{"compound": "cubic perovskite YAlO3", "space_group": "Pm-3m", "method": "TPSS", "mh* (harmonic average over directions) [mₑ]": 0.750}
{"compound": "PdNi3Ge4", "space_group": "Pm", "method": "DFT (PBE)", "electronic DOS g(EF) [states/eV per atom]": 0.274}
{"compound": "NaSbO3", "space_group": "Pm-3m", "method": "MACE-MPA-0 (machine-learned potential)", "bulk modulus [GPa]": 149}
{"compound": "HfZr₂Ti₃N₆ (hafnium zirconium titanium nitride)", "space_group": "C2/m", "system": "-1.5% biaxial strain in the (001) plane", "method": "r2SCAN meta-GGA", "volume [Å³ per atom]": 10.6}
{"compound": "PbFCl-type CaFCl", "system": "+3.6% biaxial strain in the (100) plane, other dimensions held", "method": "AM05", "theoretical smallest valence-to-conduction band gap at the same k-point [eV]": 5.775}
{"compound": "ordered Sn₀.₂₅Ge₀.₂₅Si₀.₅O₂", "space_group": "Pmmm", "method": "DFT (PBE)", "mh* (harmonic average over directions) [mₑ]": 1.542, "Hill shear modulus [GPa]": 129.4, "Young's modulus (Voigt–Reuss–Hill average) [GPa]": 324.6}
{"compound": "GaAlO3", "space_group": "Pm-3m", "method": "DFT (PBE)", "remark": "without LO-TO splitting", "highest optical phonon frequency at Γ [cm⁻¹]": 799}
{"compound": "VSe", "space_group": "P63/mmc", "method": "DFT (PBEsol)", "remark": "not the ground state", "density of states N(E) averaged over approximately EF ± 0.2 eV [states/eV per atom]": 0.989, "average electron speed at the Fermi level [10⁵ m/s]": 2.524, "spin polarization near EF [%]": 44.24, "maximum local spin moment [Bohr magnetons]": 1.742}
{"compound": "GST124", "space_group": "I4̄m2", "method": "r2SCAN+rVV10", "formation energy [eV/atom]": 0.01, "experiment": "GeSb2Te4 (layered tetradymite-like, R-3m): formation enthalpy = -79.14 kJ/mol (298 K, silver-saturated, extrapolated from 455-505 K, EMF of galvanic cells)"}
{"compound": "Y2In3N5", "space_group": "R-3m", "system": "on the lattice of Y2Sc3N5", "method": "DFT (PBEsol)", "mh* (harmonic average over directions) [mₑ]": 0.416}
{"compound": "magnesium sulfide", "space_group": "P6₃mc", "system": "-1.5% biaxial strain in the (0001) plane", "method": "DFT (PBEsol)", "volume [Å³ per atom]": 22.2, "experiment": "unstrained MgS (Fm-3m): volume = 17.61 Å³/atom (diffraction)"}
{"compound": "AlGaNP", "space_group": "P3m1", "system": "-3% biaxial strain in the (10-10) plane", "method": "r2SCAN+rVV10", "volume [Å³ per atom]": 14.9}
{"compound": "Au", "space_group": "Fm-3m", "method": "optB88-vdW", "bulk modulus [GPa]": 171, "experiment": "bulk modulus = 180 GPa (fcc)"}
{"compound": "Cd₇S₂Se₅", "space_group": "Immm", "system": "Immm order with 48% unlike pairs", "method": "RPBE", "volume [Å³ per atom]": 23.8}
{"compound": "Mn5Si3", "space_group": "P63/mcm", "system": "-1.5% biaxial strain in the (0001) plane", "method": "DFT (PBE)", "density of states N(E) averaged over approximately EF ± 0.4 eV [states/eV per atom]": 1.225, "energy relative to the unstrained structure [meV per atom]": 8.507, "mean in-plane stress σ∥ (positive = tensile) [GPa]": -7.651}
{"compound": "LaYCo₈B₂ (lanthanum yttrium cobalt boride)", "space_group": "P6/mmm", "method": "DFT (PBE)", "a-axis lattice constant [Å]": 5.061, "lattice parameter c [Å]": 6.849}